Computed values

crystal	symmetry	case	theory	remark	work function [eV]	experiment
Mo5As4	I4/m	(110) surface, 20.3 Å film	PBE	-	4.11	-
alpha-elemental gallium(010) surface	-	3.9 Å film	PBE+D3(BJ)	-	4.04	Ga (Cmce): work function = 4.32 eV (polycrystal, photoelectric effect)
monoclinic Mg$_3$Zn$_2$O$_5$(100) surface	C2/m	13.1 Å film	PBE	-	5.11	-
tetragonal NbWO$_4$(100) surface	I$\bar{4}$m2	8.0 Å film	PBE	-	3.65	-
rock-salt YN	Fm-3m	(110) surface, 5.2 Å film	PBEsol	-	2.89	-
orthorhombic PdSeS(010) surface	P2$_1$2$_1$2$_1$	11.5 Å film	PBEsol	-	4.64	-
TaNb3Ru4	-	(010) film, about 12 Å thick (on the ordered crystal's own axes), with Ti for the outermost Nb	PBEsol	-	3.73	-
orthorhombic LiIr$_3$(100) surface	Imm2	8.0 Å film	optB88-vdW	-	4.21	-
cubic diiridium phosphide (Ir$_2$P)	Fm$\bar{3}$m	(111)-oriented surface, 16.1 Å film	PBE	-	5.00	-
WRe$_2$S$_6$	-	ultrathin sheet	LDA	doubtful: differences from other cells or methods may come from unequal k-meshes, smearings or other settings	4.30	-
WMoTe$_3$S	-	ultrathin sheet	HSEsol	doubtful: this k-mesh is coarse for a metal	4.44	-
hexagonal dinickel germanide (Ni$_2$Ge)	P6$_3$/mmc	(10$\bar{1}$0)-oriented surface, 14.0 Å film	PBE	-	4.70	-
cubic LiLu$_2$Pt(110) surface	Fm$\bar{3}$m	9.6 Å film	PBEsol	-	3.38	-
trigonal MoSnSi(0001) surface	P3$_2$12	11.7 Å film	HSE03	-	4.26	-
MoSeTe	Pm	sheet, 2 layers	PBE+D3(BJ)	doubtful	4.70	-
RuAl$_2$	-	(10$\bar{1}$0)-oriented film, about 15 Å thick ({211} on the underlying cubic axes), with Ge for the outermost Al	PBEsol	-	4.61	-
monoclinic Y$_2$AlSnSi$_2$(010) surface	C2/m	8.3 Å film	PBE	-	3.63	-
molybdenum (Mo)	-	(110)-oriented film, about 9 Å thick, with W for the outermost Mo	PBEsol	-	4.96	-
ReSTe	R3m	sheet, 1 layer	rev-vdW-DF2	doubtful	4.65	-
orthorhombic lanthanum monosilicide (LaSi)	Cmcm	(100)-oriented surface, 4.6 Å film	PBE	-	2.90	-
iron diarsenide (FeAs$_2$)	-	(100)-oriented film, about 10 Å thick	r2SCAN	doubtful	4.79	-
BeZrB	-	(11$\bar{2}$0)-oriented film, about 8 Å thick (on the ordered crystal's own axes), with Mg for the outermost Be	LDA	-	3.95	-
WMo6	R-3	(11-20) surface, 5.9 Å film	PBE	-	3.91	-
AuCu3-type YIn3	Pm-3m	(111) surface, 8.1 Å film	r2SCAN	-	3.94	-
In$_2$SSe$_2$	-	substitutional lead on the indium site ($\mathrm{Pb_{In}}$) (next to 1 S and 3 Se) in a sheet, 25% Pb	PBE	doubtful	5.71	-
VCoSi	Pnma	(010) surface, 3.5 Å film	r2SCAN	-	4.66	-
millerite (nickel sulphide)	R3m	(11$\bar{2}$0)-oriented surface, 18.8 Å film	PBEsol	-	5.25	-
bcc gold(110) surface	-	6.9 Å film	PBE+rVV10L	-	5.23	Au (fcc, Fm-3m): work function = 5.37 eV ((110) face)
orthorhombic AlCu(001) surface	Pmmn	10.3 Å film	r2SCAN	-	4.28	-
orthorhombic SnPb$_2$SiCGe$_3$(010) surface	Amm2	20.7 Å film	PBEsol	-	4.41	-
Ba$_4$Sr	-	(100)-oriented film, about 11 Å thick ({210} on the underlying cubic axes)	revPBE	-	0.56	-
TiCo2Be	Fm-3m	(110) surface, 5.9 Å film	PBE	-	4.48	-